[HSE06] Sr8MgIn2 (space group Immm), Sn substituting for In, 1 in 6: density of states N(E) averaged over approximately EF ± 0.4 eV = 0.662 states/eV per atom
[LDA] D03 Fe3Ga (space group Fm-3m, cubic), Hg substituting for Ga (Hg_Ga), substitution level 1/8: density of states N(E) averaged over approximately EF ± 0.4 eV = 1.081 states/eV per atom, electron spin polarization in an energy window around EF = -12.22 %, total spin moment ms of the cell = 45.55 μB, maximum spin magnetic moment on a single atom = 2.383 μB
[r2SCAN+SOC] Ga2Ir3Zn (space group P4/mmm, tetragonal), (110)-oriented surface, 8.5-Å-thick slab: density of states N(E) averaged over approximately EF ± 0.2 eV = 0.528 states/eV per atom
[optB88-vdW] AuCu3Pd4 (space group P4/mmm, tetragonal): density of states N(E) averaged over approximately EF ± 0.4 eV = 0.831 states/eV per atom
[PBEsol] In2GaP2As (space group P-3m1): formation enthalpy = -0.03 eV per atom
[HISS] Ba2Br2CN2 (space group C2/m, monoclinic), Te substituting for Br (Te_Br), substitution level 1/8: calculated max. energy gap near EF = 3.020 eV, calculated electronic gap between occupied and empty levels = 1.736 eV, total spin moment ms of the cell = 1 μB, maximum spin magnetic moment on a single atom = 0.679 μB
[HSE06] delta-Al3Ni2 (space group P-3m1, trigonal), Fe substituting for Ni (Fe_Ni), substitution level 1/18: density of states N(E) averaged over approximately EF ± 0.4 eV = 0.246 states/eV per atom
[r2SCAN] CCrN5Nb5 (space group Pm, monoclinic), Hf substituting for Nb (Hf_Nb) (site 2 of 5), substitution level 1/10 (remark: not the ground state): unit-cell parameter a = 4.390 Å, unit cell dimension b = 4.404 Å, c-axis lattice parameter = 7.011 Å, doped-site bond distance d_avg, averaged over the 6 nearest neighbours = 2.224 Å, lattice volume change on a per-atom basis = 0.842 %
[N12-SX] BiGaO3 (space group Pnma, orthorhombic): calculated lowest direct band-gap energy E_dir = 4.559 eV, hole eff. mass (directional harmonic avg.) = 1.236 m₀
[WC] Zr3Sn (space group Pm-3m), (111) surface, 15.3 Å film: density of states N(E) averaged over approximately EF ± 0.2 eV = 1.235 states/eV per atom
[HSE06] BrSbSr2 (space group I4_1/amd, tetragonal), (001)-oriented surface, 10.0-Å-thick slab: calculated lowest direct band-gap energy E_dir = 1.774 eV
[LDA] BaMgSi (space group Pnma, orthorhombic), (010)-oriented surface, 4.8-Å-thick slab: calculated band gap = 0.00 eV
[SCAN+rVV10] Br2IInK (space group P1, triclinic) (remark: doubtful: it includes the strain energy of another functional's geometry): ΔE_mix vs. R3 KInI3 and R3 KInBr3 = 3.767 meV/atom
[r2SCAN] Al2CuIr (space group Cmme, orthorhombic): unit-cell parameter a = 5.071 Å, unit cell dimension b = 8.060 Å, c-axis lattice parameter = 5.203 Å [measured: a = 5.065 Å (X-ray powder diffraction, on the paper's own axes)]
[PBEsol] YFeAl4 (space group Pmma), (001) surface, 13.3 Å film: workfunction = 3.69 eV
[r2SCAN+D3(BJ)] ordered CdS0.25Se0.25Te0.5 (space group Pmm2, orthorhombic), neutral Se on the Te site (Se_Te), vs. pure elements, 32 atoms/cell (remark: doubtful: it includes the strain energy of another functional's geometry): formation energy = -0.49 eV
[r2SCAN] alpha-O4Sr2V (space group I4/mmm, tetragonal), Sc substituting for vanadium (Sc_V), substitution level 1/5: unit-cell parameter a = 3.844 Å, c-axis lattice parameter = 12.65 Å, doped-site bond distance d_avg, averaged over the 6 nearest neighbours = 2.058 Å, lattice volume change on a per-atom basis = 2.220 %
[PET-OMat-S (machine-learned potential)] FeMgPtRh (space group F-43m, cubic): polycrystalline shear modulus in the Voigt-Reuss-Hill approximation = 60.01 GPa, Hill-averaged Young's modulus = 159.2 GPa, C11 = 193.3 GPa, C12 = 133.2 GPa, C44 = 94.99 GPa, ν (Hill average) = 0.327
[r2SCAN] Sc3Cu2Al (space group P4/mmm), (101) surface, 9.2 Å film: ⟨dNN⟩ = 2.743 Å, film thickness t from the outermost nuclear positions = 7.803 Å, closest atom–atom distance = 2.589 Å
[HSE06] CoFe4Ga2 (space group R-3m, rhombohedral), (0001)-oriented surface, 5.8-Å-thick slab: calculated band gap = 0.00 eV
[PBEsol] Hf3Sb (space group I-4, tetragonal): volume per atom = 21.7 A^3/atom
[HSE06] AgClHgS (space group Pmma, orthorhombic): ρ_calc = 5.823 g/cm^3, ⟨dNN⟩ = 2.497 Å, unit cell dimension b = 4.632 Å, c-axis lattice parameter = 9.242 Å, mean separation ⟨d⟩ between chlorine and its 2 closest neighbors = 2.712 Å
[AM05] Ga2HfTi2 (space group P4/mbm, tetragonal) (remark: doubtful: it includes the strain energy of another functional's geometry): formation enthalpy = -0.47 eV per atom
[PBEsol] AcCaO6Os (space group P312, trigonal), S substituting for O (S_O), substitution level 1/18: density of states N(E) averaged over approximately EF ± 0.4 eV = 0.484 states/eV per atom, electron spin polarization in an energy window around EF = 29.46 %, total spin moment ms of the cell = 2.852 μB, maximum spin magnetic moment on a single atom = 0.728 μB